Calculated properties

With MS2, we obtain for ZrSiO$_{4}$ (space group No. 141) a lattice constant a of 6.626 Å and a lattice constant c of 5.977 Å. Measurements on it find a = 6.606, c = 5.98 Å (single crystal).